Calculated properties

* Cu3VSe3S (R3m): PET-OMat-S (machine-learned potential) enthalpy of formation -0.52 eV/atom
* Sb4Se3TeS2 (Cm, no. 8): PET-MAD-S 1.6+D3(BJ) (machine-learned potential) enthalpy of formation -0.27 eV/atom
* Al2AsSb (R3m, no. 160): PBEsol (remark: doubtful: it includes the strain energy of another functional's geometry) enthalpy of formation -0.23 eV/atom
* Tl4Al4P4Sb3As (P3m1, no. 156): r2SCAN enthalpy of formation -0.08 eV/atom
* TaAsP (C2/m, no. 12): PBE (remark: doubtful: it includes the strain energy of another functional's geometry) enthalpy of formation -0.56 eV/atom
* Ge3Si (P3m1, no. 156): MS2 (remark: doubtful: it includes the strain energy of another functional's geometry) enthalpy of formation 0.04 eV/atom
* NbWTe2S2, sheet: MACE-MPA-0 (machine-learned potential) enthalpy of formation -0.60 eV/atom
* SnGeTe2 (Cm, no. 8): SevenNet-l3i5 (machine-learned potential) enthalpy of formation -0.19 eV/atom
* W2MoS4Se2, two-dimensional structure: WC (remark: doubtful: it includes the strain energy of another functional's geometry) enthalpy of formation -0.83 eV/atom
* NaBiF6 (Fm-3m, no. 225): SevenNet-0 (machine-learned potential) enthalpy of formation -2.11 eV/atom
* BiSbS3 (Cm, no. 8): rev-vdW-DF2 enthalpy of formation -0.38 eV/atom
* InGaBi2 (R-3m, no. 166): PBE enthalpy of formation 0.09 eV/atom
* HfMoNi2Si8 (P2/m, no. 10): PBE (remark: doubtful: it includes the strain energy of another functional's geometry) enthalpy of formation -0.23 eV/atom
* spinel Si3N4: revPBE (remark: doubtful: it includes the strain energy of another functional's geometry) enthalpy of formation -0.78 eV/atom; vs measured: formation enthalpy -776 kJ/mol, or -1.149 eV/atom (powder, oxide melt drop solution calorimetry)
* ZnSiN2 (R-3m, no. 166): SevenNet-0+D3(BJ) (machine-learned potential) enthalpy of formation -0.57 eV/atom
* Cs2FI (P4/mbm, no. 127): BLYP enthalpy of formation -2.35 eV/atom
* HfO2 (P42/nmc): rSCAN (remark: doubtful: it includes the strain energy of another functional's geometry) enthalpy of formation -3.78 eV/atom; vs measured: HfO2 (monoclinic, P21/c): formation enthalpy -1140 kJ/mol (298 K)
* SnSSe (P2_1/m, no. 11): PBE+D3(BJ) enthalpy of formation -0.46 eV/atom
* GaAlN2 (P3m1, no. 156): LDA (remark: doubtful: it includes the strain energy of another functional's geometry) enthalpy of formation -1.27 eV/atom
* Pt3Se4Te2 (P3m1, no. 156): r2SCAN (remark: doubtful: it includes the strain energy of another functional's geometry) enthalpy of formation -0.40 eV/atom
* Hg3S2Se (Cm, no. 8): PBE enthalpy of formation -0.33 eV/atom
* Ga4Al2As3P3 (P1, no. 1): PBEsol+D3 enthalpy of formation -0.38 eV/atom
* Ga3As2Sb (P3m1): PET-OMAD-S (machine-learned potential) enthalpy of formation -0.22 eV/atom
* Li3AgC2O6 (P1, no. 1): PBEsol enthalpy of formation -1.63 eV/atom